Calculated properties

Li2O (Fm-3m), -2% biaxial strain in the (001) plane by LDA => volume per atom 7.3 Å³ per atom; vs measured: unstrained Li2O (Fm-3m): volume = 8.18 Å³/atom (diffraction)
MgRu2 (Fd-3m) by MACE-MPA-0 (machine-learned potential) (remark: without LO-TO splitting) => ω_max(Γ) 242 cm^-1
Ge2STe (R3m), +1.5% biaxial strain in the (0001) plane by rev-vdW-DF2 => orientationally averaged effective hole mass (harmonic average) 0.156 m_0, elastic stiffness c11 74.87 GPa, elastic stiffness c12 42.51 GPa, elastic stiffness c13 22.35 GPa, elastic stiffness c33 39.84 GPa
scheelite-type PWO by PBEsol => unit-cell parameter a 5.465 Å, c 11.91 Å, ρ 8.499 g/cm3, average nearest-neighbor distance 1.932 Å; vs measured: a = 5.462, c = 12.048 Å (PbWO4-I, scheelite type), density = 8.28 g/cm³ (tetragonal)
layered hexagonal MgMoN2, (0001) in-plane biaxial strain of +1% by PBE => strain energy 3.923 meV/atom, average in-plane stress (tensile positive) 6.159 GPa
rock-salt calcium sulphide, (111) in-plane biaxial strain of +0.8% by PBEsol => unit-cell parameter a 5.651 Å, ρ 2.656 g/cm3, average nearest-neighbor distance 2.825 Å, shortest center-to-vertex distance in the S coordination polyhedron 2.825 Å, maximum distance from S to its first-shell neighbors 2.825 Å, ε_zz (z normal to the (111) plane) -0.587 %; vs measured: unstrained CaS (cubic, Fm-3m): a = 5.69 Å; unstrained CaS (oldhamite, Fm-3m): density = 2.602 g/cm³ (X-ray)
cubic lanthanum dihydride, (001) in-plane biaxial strain of +0.5% by PBEsol => basal-plane ρλ 17.00 10⁻¹⁶ Ω m², product of resistivity and electron mean free path along the c direction 16.56 10⁻¹⁶ Ω m², strain energy 0.197 meV/atom, average in-plane stress (tensile positive) 0.429 GPa
RbBiS2 (R-3m) by WC => calculated band gap 1.29 eV; vs measured: band gap = 1.36 eV (300 K, thermal gap)